{"formula": "Pt-Cu-Al compound Pt2CuAl6", "sg": "Immm, No. 71", "case": "neutral Al_Pt, vs. pure elements, 36 atoms/cell", "xc": "LDA", "remark": "doubtful: it includes the strain energy of another functional's geometry", "formation energy [eV]": 2.72}
{"formula": "Pd-Ni compound Pd4Ni5", "sg": "I4/mmm, No. 139", "xc": "PBEsol+DMFT", "largest local d moment surviving at long times in the paramagnet [Bohr magnetons]": 0.561, "largest instantaneous d-shell magnetic moment [Bohr magnetons]": 1.056, "mass enhancement m*/m": 2.695}
{"formula": "Ba-Fe-Al compound BaFe2Al9", "sg": "P6/mmm, No. 191", "xc": "r2SCAN", "lattice parameter a [Å]": 7.924, "lattice constant c [Å]": 3.955, "measured": "a = 8.013, c = 3.934 Å (single crystal, 295 K, single-crystal XRD)"}
{"formula": "cesium bismuth bromide Cs3Bi2Br9", "sg": "P-3m1, No. 164", "case": "I_Br (next to 1 Bi), 1 in every 18 substituted", "xc": "PBEsol", "substitutional energy [eV]": 0.36}
{"formula": "SnPo", "sg": "F-43m, No. 216", "case": "(1 1 0) surface, thickness t = 10.2 Å", "xc": "HSE06", "calculated lowest direct band-gap energy E_dir [eV]": 1.231}
{"formula": "TlGaF6", "sg": "R-3", "case": "Ge substituting for Tl, 1 in 4", "xc": "r2SCAN+D3(BJ)-ATM", "remark": "doubtful", "net spin magnetic moment per cell [Bohr magnetons]": 0.407, "largest single-site spin moment (m_max) [Bohr magnetons]": 0.035}
{"formula": "Mn4Ir7Ge6", "sg": "Im-3m", "case": "Re substituting for Mn, 1 in 8", "xc": "HSE06", "remark": "not the ground state; doubtful: it includes the strain energy of another functional's geometry", "substitutional energy [eV]": 2.33}
{"formula": "tin mercury selenide SnHgSe2", "sg": "R3m, No. 160", "case": "ultrathin sheet, 2-layer", "xc": "r2SCAN+D3(BJ)", "nearest-neighbor distance averaged over all atoms [Å]": 2.677, "thickness between the outermost atoms [Å]": 13.01, "average layer-to-layer distance [Å]": 7.961}